Within SevenNet-0 (machine-learned potential), bismuth tungstate (space group Aea2, No. 41) (uniaxially strained by -1.6% along [001]) is found to have a volume per atom of 14.4 A^3/atom. In experiments on unstrained Bi2WO6 (Pca21), the volume is 13.53 Å³/atom (296 K, diffraction).
Within DFT-PBEsol, Ga5InN6 (space group R3) is found to have a volume per atom of 12.0 A^3/atom.